First-principles data

Q: What does r2SCAN give for Pt5SbSe3 (Pc)?
A: The total magnetic moment per atom is 0.0 μB/atom.

Task: estimate the r2SCAN result for Cu3AlTe2I2 (P-4m2).
Answer: total magnetic moment per atom 0.0 μB/atom

Q: What does r2SCAN give for Al4LaLiSi4 (P-3m1)?
A: The formation energy per atom is -0.3 eV atom⁻¹.

Q: What does r2SCAN give for Li2MgSe2 (P42/nmc)?
A: The high-frequency dielectric constant ε∞ (r2SCAN) is 4.19.

Q: What does an independent-particle absorption spectrum (r²SCAN+rVV10, shifted to HSE06's gap) give for GaTe2Tl (I4/mcm)?
A: The IPA birefringence Δn(0) in the static limit is 0.149, the spread of the absorption onset energy E_onset between polarisations is 0.39 eV, the independent-particle refractive index in the long-wavelength limit is 3.42, the ε∞ (IPA) is 11.72, the photovoltaic efficiency limit for an absorber thickness of 50 nm is 10.5 % and the calculated absorption onset relative to the band gap is 0.46 eV.

Q: What does r2SCAN give for C2HfTa (P4/mmm)?
A: The formation energy per atom is -0.9 eV atom⁻¹.

Q: What does r2SCAN give for the (11-20) face of MgO3Zn2 (R3m)?
A: The E_vac − E_VBM is 5.8 eV.

Task: estimate the r2SCAN result for KInSiTe4 (I222).
Answer: formation energy per atom -0.6 eV atom⁻¹

Q: What does HSE06 give for wurtzite-stannite Cu2GeS4Zn (Pmn21)?
A: The calculated direct band gap is 1.83 eV, the calculated band gap with SOC is 1.83 eV, the density is 4.31 g/cm³ and the decomposition energy ΔEd (compound minus competing phases) is -14 meV/atom.
When it is measured, the smallest direct gap is 2.38 eV (300 K, electrolyte electroreflectance), the band gap is 2.04 eV (orthorhombic) and the density is 4.35 g/cm³ (orthorhombic wurtz-stannite, calculated from X-ray cell).

Task: estimate the r2SCAN result for cubic O2Zn (temperature: 300).
Answer: LTC in the direction of easiest heat flow at 300 K from the phonon Boltzmann equation at the r2SCAN level 12.83 W/m-K, isotopically pure average lattice thermal conductivity at 300 K (r2SCAN, BTE) 13.12 W/m-K, fractional four-phonon contribution to the inverse lifetime of heat-carrying phonons at 300 K from Boltzmann transport theory at the r2SCAN level 5.9 %, MFP below which phonons contribute 50% of κ_lat at 300 K (r²SCAN, BTE) 49.9 nm, r2SCAN phonon thermal conductivity in the a direction at 300 K from Boltzmann transport theory 12.83 W/m-K and lattice thermal cond. κ_latt ∥ b (T = 300 K, r2SCAN, Boltzmann eq.) 12.83 W/m-K

Q: What does r2SCAN give for α-B6O?
A: The calculated bandgap energy is 2.1 eV.

Task: estimate the r2SCAN result for HBO2 (Pna21).
Answer: calculated direct band gap 7.53 eV

Task: estimate the r²SCAN+rVV10 result for GeHgSb2 (I-42d).
Answer: density 6.92 g/cm³, decomposition energy ΔEd (compound minus competing phases) 97 meV/atom, energy of cohesion 2.50 eV atom⁻¹ and density of states at the Fermi energy 0.02 per eV per atom

Q: What does r2SCAN give for LaMg2Pd (Cmcm)?
A: The atomic volume is 24 Å³ per atom.

Task: estimate the HSE06 result for ordered CuBTe0.25Se1.75 (P2).
Answer: static dielectric constant κ 9

Q: What does r²SCAN+rVV10 give for the (100) face of Ca2LiOSb (P4/mmm) (remark: may be polar)?
A: The specific surface energy is 1.1 J/m^2.

Task: estimate the r2SCAN result for O6RuY3 (R-3).
Answer: percentage of the positive CTE contribution offset by negative-Grüneisen modes at 300 K (r2SCAN) 0.00 % and direction-averaged CLTE at 300 K (full QHA with r2SCAN) 9.1 ppm/°C

Q: What does r2SCAN give for OsSb3V (P-4c2)?
A: The density is 10.07 g/cm³ and the energy of cohesion is 3.96 eV atom⁻¹.

Q: What does r2SCAN give for B3C5Li4 (P-6m2)?
A: The atomic volume is 7 Å³ per atom.

Q: What does r²SCAN+U give for MgV4O9 (P4/n)?
A: The formation energy per atom is -2.5 eV atom⁻¹.

Task: estimate the r2SCAN result for Lu2S3 (R-3c).
Answer: shear modulus μ 35 GPa and Young's modulus E 91 GPa

Task: estimate the phonons alone in r²SCAN, at 300 K result for B8ScV3 (P6/mmm).
Answer: r2SCAN electron mean free path at 300 K 11.7 nm

Q: What does r2SCAN give for monoclinic NaS2Sb?
A: The density is 3.56 g/cm³, the decomposition energy ΔEd (compound minus competing phases) is -55 meV/atom and the energy of cohesion is 3.19 eV atom⁻¹.
When NaS2Sb (β, NaCl type, high-temperature modification, Fm-3m) is measured, the density is 3.54 g/cm³ (directly measured, not X-ray density).

Task: estimate the HSE06 result for ScTa3O6 (P6322).
Answer: formation energy per atom -2.8 eV atom⁻¹

Q: What does r2SCAN give for the (001) face of ordered ZnGa1.25Al0.75O4 (Pmma)?
A: The specific surface energy is 1.4 J/m^2.

Q: What does r²SCAN with independent particles and r²SCANh's gap, at long wavelengths give for Ca2FeO6Os (P21/c) (gap: own, wavelength: 589, thickness: 50)?
A: The independent-particle refractive index in the long-wavelength limit is 2.55 and the IPA birefringence Δn(0) in the static limit is 0.029.

Q: What does HSE06 give for AlC2NSi2 (P3m1)?
A: The smallest HSE06 direct gap between the first and second conduction bands near the band edge (up to 5 eV) is 1.05 eV.

Task: estimate the Boltzmann equation in r²SCAN, with Tl's mass set to 114.8 result for Ag2O4RhTl (P-31m) (temperature: 300, grain: 50, mass of: Tl, mass: 114.8).
Answer: average lattice thermal conductivity at 300 K (BTE, r2SCAN) with the atomic mass of one element changed 7.62 W/m-K, phonon thermal conductivity κph in the highest-κ direction at 300 K, from the Boltzmann equation with r2SCAN and a modified mass for one element 8.41 W/m-K, r2SCAN BTE phonon thermal conductivity κph in the direction of poorest heat conduction at 300 K, with one element assigned a different mass 6.05 W/m-K, lattice thermal conductivity anisotropy κ_max/κ_min at 300 K with one element's mass changed (BTE, r2SCAN) 1.39, isotopically pure average lattice thermal conductivity at 300 K (r2SCAN, BTE, one element's mass changed) 7.65 W/m-K and mean relative phonon linewidth at 300 K (BTE, r2SCAN, one element's mass changed) 2.26 %

Task: estimate the r2SCAN result for CaPr3Zn2 (P4/mmm).
Answer: maximum phonon frequency ω_max at the Gamma point (no NAC) 134 cm-1, minimum optical vibrational frequency 51 cm-1 and vibrational frequency of calcium moving in phase with its own copies 102 cm-1

Task: estimate the r2SCAN result for ZnRh2O4 (Fd-3m) (temperature: 300).
Answer: LTC in the direction of easiest heat flow at 300 K from the phonon Boltzmann equation at the r2SCAN level 52.51 W/m-K, isotopically pure average lattice thermal conductivity at 300 K (r2SCAN, BTE) 54.71 W/m-K, fractional four-phonon contribution to the inverse lifetime of heat-carrying phonons at 300 K from Boltzmann transport theory at the r2SCAN level 6.0 %, MFP below which phonons contribute 50% of κ_lat at 300 K (r²SCAN, BTE) 181.6 nm, r2SCAN phonon thermal conductivity in the a direction at 300 K from Boltzmann transport theory 52.51 W/m-K and lattice thermal cond. κ_latt ∥ b (T = 300 K, r2SCAN, Boltzmann eq.) 52.51 W/m-K

Q: What does HSE06, of the electrons alone, at long wavelengths give for LaNb3O6 (P63/mcm)?
A: The refractive index anisotropy (Δn) is 1.057 and the optical refractive index is 2.815.

Task: estimate the a fit to the RPA's screening (on r²SCAN's bands) result for Al2O9SiTi2 (C2/c).
Answer: inverse screening length 1.46 Å⁻¹